DFT results

We ran vdW-DF-cx on the point defect V_Ag× (site 1 of 2) in LaAg4Zn8 (No. 12) (vs. pure elements, 26 atoms/cell) (remark: doubtful: it includes the strain energy of another functional's geometry) and found that its formation energy is 1.1 eV.
When the point defect C_N in Ca3N (No. 193) (1/6 substitution) is calculated with DFT (LDA), the density of states within about 0.4 eV of the Fermi level is 0.581 states/eV per atom.
When the (100) surface of USiSe (I4/mmm) (3.9 Å film) is calculated with DFT-r2SCAN, the density of states within about 0.2 eV of the Fermi level is 0.829 states/eV per atom, the spin polarisation near the Fermi level is 47.34 % and the largest spin moment on one atom is 2.167 μB.
We ran DFT-HSE06 on InAl5Sb6 (No. 6) and found that its calculated widest gap near the Fermi level is 1.651 eV and its calculated gap between filled and empty levels is 1.651 eV.
We ran rVV10 on YBiO2I2 (No. 99) and found that its bulk modulus is 37 GPa.
When the (010) surface of BiSeI (Pnma) (4.2 Å film) is calculated with DFT (LDA), the calculated smallest direct gap is 1.873 eV. As measured, BiSeI (Pnma) has a smallest direct gap of 1.39 eV (film, room-temperature photoluminescence peak).
We ran r²SCAN+D3(BJ) on Nb4Te7S (No. 156) and found that its volume is 25 Å³/atom.
When KNa4I5 (No. 139) is calculated with HSEsol, the calculated smallest direct gap is 4.441 eV.